Computed values

When the (103) surface of HfMoN2 in Pnma is calculated with r2SCAN, the work function is 3.8 eV.
When orthorhombic Ba7In3O2 in #65 is calculated with rev-vdW-DF2, the D_calc is 5.65 g/cc, the energy relative to competing phases is 7 meV per atom and the DOS at the Fermi level is 0.66 per eV per atom.
When CrTiTe4 in C2/m is calculated with r2SCAN, the shear modulus of elasticity is 13 GPa and the Young's modulus E is 32 GPa.
We ran r2SCAN on chalcopyrite AgGaTe2 and found that its K_0 is 46 GPa. In experiments on AgGaTe2 (I-42d), the bulk modulus is 35.7 GPa (chalcopyrite).
We ran r2SCAN on KSr8 in I4/mmm and found that its D_calc is 2.34 g/cc, its atomization energy per atom is 1.65 eV atom⁻¹ and its DOS at the Fermi level is 0.65 per eV per atom.
When the orthorhombic Cd2ZnSe2S(010) surface in #36 is calculated with r2SCAN, the surface formation energy is 0.4 J/m².
We ran HSE06 on CuInSnS4 thiospinel in #74 and found that its minimum vertical separation between the two lowest conduction bands near the CBM (HSE06, up to 5 eV) is 0.00 eV.
When trigonal BaCa2P2 in #164 (bands: hse06, direction: fastest, kelvin: 600, field: 100, length: 50, screening: 0) is calculated with ensemble Monte Carlo (on r2SCAN's valleys corrected by HSE06, with an input set by hand) (remark: with an input chosen by hand), the MC-simulated electron mobility μ_n along the applied field at T = 600 K is 250 cm²/(V s).
When the tetragonal Fe5Ni2(001) surface in #139 is calculated with r2SCAN, the surface formation energy is 2.2 J/m².
We ran PBEsol, with HSE06's band energies on tetragonal ordered Mg0.5Hg0.5Te in #122 (carriers: holes) and found that its acoustic-phonon contribution to the hole resistivity, to the nearest 5% is 10 % and its hole density-of-states effective mass (HSE06 bands) is 0.88 mₑ.
When orthorhombic Ag2S3 in #43 is calculated with HSE06, on the structure from HSEsol, the high-frequency dielectric constant (HSE06) is 5.55.
We ran r2SCAN on L11 NiCu in R-3m (remark: the magnetic order is undecided) and found that its maximum magnetic moment on an individual atom is 0.45 μB, its magnetization is 0.00 T, its absolute value of the spin polarization at E_F is 0.00 % and its E(lowest non-FM order) − E(FM) is -3 meV per magnetic atom.
We ran r2SCAN on the hexagonal Zr4SiC2(10-10) surface in #194 and found that its work function is 3.2 eV.
We ran r2SCAN on rhombohedral ScAlO3 in #148 and found that its volume per atom is 10 Å3/atom. As measured, ScAlO3 (Pnma) has a volume of 9.30 Å³/atom (283 K, diffraction).
When tetragonal LaCu2Ge2 in #139 is calculated with r2SCAN, the D_calc is 7.56 g/cc, the energy relative to competing phases is -60 meV per atom, the atomization energy per atom is 4.50 eV atom⁻¹ and the DOS at the Fermi level is 0.29 per eV per atom.
When hexagonal Y3Pt2In3 in #189 is calculated with r2SCAN+rVV10, the shear modulus of elasticity is 40 GPa and the Young's modulus E is 105 GPa.
We ran r2SCAN+rVV10 on NaSn4S8 in F-43m and found that its shear modulus of elasticity is 13 GPa and its Young's modulus E is 36 GPa.
We ran r2SCAN+U+rVV10 on MnFeCl4 in R-3m and found that its volume per atom is 22 Å3/atom.
We ran r2SCANh on orthorhombic BaZn2O3 in #36 and found that its optical permittivity ε_opt is 3.75, its lowest optical phonon frequency at Γ is 65 cm-1 and its maximum phonon frequency ω_max at Γ (with NAC) is 596 cm-1.
We ran r2SCAN on monoclinic CaSn(AsO4)2 in #15 and found that its theoretical E_gap is 3.1 eV.
We ran r2SCAN+rVV10 on orthorhombic Ca3Au in #62 and found that its minimum plasma energy over polarizations is 2.76 eV, its intermediate-to-maximum principal plasma frequency ratio is 0.92, its flat-surface absorptance averaged over the solar spectrum is 30 %, its daylight transmittance at a film thickness of 10 nm is 51 %, its plasmonic figure of merit −ε′/ε″ at 1550 nm is 0.85 and its R(1550 nm) is 80 %.
When Fe5Al4Si in R-3m is calculated with revTPSS, the volume per atom is 11 Å3/atom.
When Y2FeCrO6 in P21/c is calculated with r2SCAN+U, the magnetization M is 0.0 Bohr magnetons per atom.
We ran r2SCAN+rVV10 on monoclinic PON in #9 and found that its D_calc is 2.76 g/cc, its energy relative to competing phases is -54 meV per atom and its atomization energy per atom is 5.04 eV atom⁻¹.
We ran HSE06 on orthorhombic TlIn2GaTe4 in #23 and found that its HSE06 Fermi surface complexity factor for electrons is 1.5, its minimum eigenvalue of the electron effective mass tensor at the HSE06 level is 0.44 mₑ, its effective mass m* of electrons along the axis of largest mass from the HSE06 hybrid functional is 0.92 mₑ, its smallest HSE06-calculated vertical energy difference between the electron band and the next band near the CB edge is 0.81 eV, its assured electron Fermi-surface complexity factor N_v*K* at the HSE06 level is 1.4 and its assured HSE06 electron DOS effective mass is 0.60 mₑ.
We ran r2SCAN on rhombohedral Li3Cu2Al3 in #160 and found that its formation enthalpy is -0.2 eV atom⁻¹.
When orthorhombic Al2SiTe in #33 (temperature: 300) is calculated with r2SCAN, the r2SCAN BTE lattice thermal conductivity along c at 300 K is 11.35 W/(m K).
We ran HSE06 on monoclinic NiWO4 (temperature: 300) and found that its four-phonon scattering fraction for heat-carrying phonons at 300 K (BTE, HSE06) is 3.8 % and its HSE06 BTE mean free path Λ_50 at 50% thermal conductivity accumulation at 300 K is 30.4 nm.
When the trigonal BiGaTeO6(0001) surface in #163 is calculated with r2SCAN (remark: may be polar), the surface formation energy is 2.2 J/m².
When dolomite-type MgSn(BO3)2 (temperature: 300, grain: 20, mass of: Mg, mass: 118.7) is calculated with Boltzmann equation in r2SCAN, with Mg's mass set to 118.7, the off-diagonal share of the phonon thermal conductivity at 300 K from r2SCAN Boltzmann transport with one atomic species assigned a different mass is 1.46 %, the four-phonon scattering fraction for heat-carrying modes at 300 K from the Boltzmann transport equation with r2SCAN and an altered atomic mass for one element is 5.4 %, the phonon MFP at 50% κ_L accumulation at 300 K from the r2SCAN BTE with the atomic mass of one element modified is 63.8 nm, the κ_L along a at 300 K (BTE, r2SCAN, one element's mass modified) is 14.02 W/(m K), the b-axis lattice thermal conductivity at 300 K (BTE, r2SCAN) with the atomic mass of one element changed is 14.02 W/(m K) and the κ_L along c at 300 K (r2SCAN BTE, mass of one atomic species changed) is 11.34 W/(m K).
We ran a fit to the RPA's screening (on r2SCAN's bands) on tetragonal CuHg2AlS4 in #82 and found that its range-separation parameter μ is 1.24 Å⁻¹.
We ran r2SCAN+rVV10, from the Fermi surface on cubic La2Rh3Bi2 in #199 and found that its direction-averaged plasma frequency is 1.50 eV.